Measurements on Na2CO3 (C2/m) find a volume of 11.56 Å³/atom (295 K, diffraction). At the PBE0 level, natrite (soda ash) shows a V/N of 12 Å³ per atom.

At the HSEsol level, Au1 Rb1 Se2 (space group No. 47) shows a calculated minimum direct band gap of 1.51 eV, a calculated Eg^SOC of 0.55 eV, a mass density of 5.84 g/cm³ and an energy relative to competing phases of 36 meV atom⁻¹.

According to r2SCANh, Ag1 Ge1 In1 S4 (space group No. 82) has a V/N of 23 Å³ per atom.

According to HSE06, Lu2AuO2Br3 (space group P21/m) has a calculated bandgap energy of 2.8 eV.

At the r2SCAN level, AgAu(CN)2 (space group Immm) shows a V/N of 17 Å³ per atom.

According to r2SCAN, NaYb4LuO6 (space group C2/m) has a mass density of 10.20 g/cm³, an energy relative to competing phases of 47 meV atom⁻¹, an atomization energy per atom of 5.66 eV/atom and a total density of states (TDOS) at EF of 0.28 per eV per atom.

At the r2SCAN level, Lu2YFe3Al3 (space group R-3m) shows a mass density of 7.15 g/cm³, an energy relative to competing phases of 28 meV atom⁻¹, an atomization energy per atom of 4.47 eV/atom and a total density of states (TDOS) at EF of 0.52 per eV per atom.

At the PBE level, CsCl-type ScPt shows a G of 41.2 GPa and an elastic modulus of 112 GPa.